## TaPd2 [Immm, #71], Pb_{Pd} center, 1/18 substitution
GGA-PBEsol results
substitution energy E_sub: 1.67 eV

## MoCo2Al [P4/mmm, #123], neutral V_{Al} center, 32-atom supercell, elemental reference states
HSE results
remark: doubtful: it includes the strain energy of another functional's geometry
defect formation enthalpy ΔH_f: 4.21 eV

## Pt3PdCo2Si6 [Pmm2]
HISS results
mean density of states in a window of roughly ±0.4 eV centred on E_F: 0.153 states/eV per atom

## Hf4IrAu(110) surface [P4/mmm, #123], 9.1 Å slab
r2SCAN+D3(BJ) results
vacuum work function: 3.97 eV

## ordered TiPtGe0.5Si0.5 [R3m, #160], neutral Pt_{Si} center (site 1 of 2), 48-atom host supercell
r²SCAN results
average outward displacement of the defect's nearest neighbors: 0.148 Å
greatest distance moved by any host atom: 0.148 Å

## Nb2Al3 [C2/m], (100) surface, 10.4 Å film
optB86b-vdW results
remark: doubtful: it includes the strain energy of another functional's geometry
surface energy γ: 2.00 J m-2

## ZrV3Mo2N6 [P3m1, #156], Cr_{Mo} center (site 1 of 2), doped with 16.7% chromium
revTPSS results
mean density of states in a window of roughly ±0.4 eV centred on E_F: 0.530 states/eV per atom

## HfTiSi, (101)-oriented film, around 10 Å in thickness, indices relative to the ordered structure's axes, outermost Ti exchanged for Ta
HSE results
mean density of states in a window of roughly ±0.2 eV centred on E_F: 0.642 states/eV per atom

## NbPd12Sn3 [P4/mmm, #123], Sb_{Sn} center (site 2 of 2), 1/6 substitution
HSE results
mean density of states in a window of roughly ±0.4 eV centred on E_F: 0.299 states/eV per atom

## In5GaAs2Sb4 [Cm, #8], Sn_{In} center (site 2 of 5), 1/15 substitution
GGA-PBEsol results
calculated E_gap (HOMO-LUMO): 0.000 eV

## ordered K1.5Na0.5AuAs [Pm, #6]
HSE results
a: 6.091 Å
b-axis length: 6.145 Å
c-axis length: 6.298 Å
mass density: 4.984 g/cm3
average distance from each atom to its closest neighbor: 2.899 Å
∠(a, c) of the conventional cell: 104.8 deg

## Ge3AsP2 [C2/m, #12], Al_{Ge} center (next to 1 Ge and 3 P), 1/18 substitution
HSE06+D3(BJ) results
remark: doubtful: it includes the strain energy of another functional's geometry
substitution energy E_sub: -0.40 eV

## Pt2Pd7(11-20) surface [P-31m, #162], 7.1 Å slab
r²SCAN results
mean density of states in a window of roughly ±0.2 eV centred on E_F: 1.919 states/eV per atom

## PdAl6Ge2 [P31m, #157], neutral H_{i} center, 27-atom host supercell
GGA-PBEsol results
mean density of states in a window of roughly ±0.4 eV centred on E_F: 0.296 states/eV per atom

## Ca3Ni4Si4N3 [I4/mmm, #139], Al_{Si} center (site 1 of 2), doped with 12.5% aluminum
HSE results
mean density of states in a window of roughly ±0.4 eV centred on E_F: 0.180 states/eV per atom

## CuF3 (copper trifluoride) [P6_322, #182], Ag_{Cu} center, 1/6 substitution
r²SCAN results
a: 4.758 Å
c-axis length: 4.523 Å
average of the 6 shortest interatomic distances from the doping site: 2.024 Å
relative change in volume per atom: 4.516 %

## C2NH8Br [P2_1/m, #11], Se_{Br} center, 1/4 substitution
r2SCAN+rVV10 results
total magnetization of the cell: 1 μ_B
largest on-site spin moment: 0.504 μ_B

## LiSbS2 [R-3, #148]
r²SCAN results
a: 14.02 Å
c-axis length: 9.398 Å
experiment: a = 13.902, c = 9.207 Å (experimental cell quoted from the ICSD)

## 6H-zinc monosulfide, Rh_{Zn} center (site 2 of 3), 1/18 substitution
GGA-PBEsol results
remark: doubtful
calculated maximum gap around the Fermi energy: 0.375 eV
experiment: undoped ZnS (6H, P63mc): band gap = 3.84 eV

## Y2NiZn [Fm-3m, #225], Cu_{Ni} center, doped with 25% copper
LDA results
mean density of states in a window of roughly ±0.4 eV centred on E_F: 0.810 states/eV per atom

## W4Pt5Cu [P4/mmm], (101) surface, 10.8 Å film
GGA-PBEsol results
mean density of states in a window of roughly ±0.2 eV centred on E_F: 0.744 states/eV per atom

## Mo3VS6Se2 [P3m1], neutral S vacancy (site 3 of 6), 36-atom cell, from the pure elements
r²SCAN results
remark: doubtful: it includes the strain energy of another functional's geometry
defect formation enthalpy ΔH_f: 3.11 eV

## TaFeTe2 [P3m1, #156]
HSE06+D3(BJ) results
largest on-site spin moment: 1.841 μ_B

## Nb2Se [C2/m], (100) surface, 6.9 Å film
r2SCAN+SOC results
calculated band gap: 0.00 eV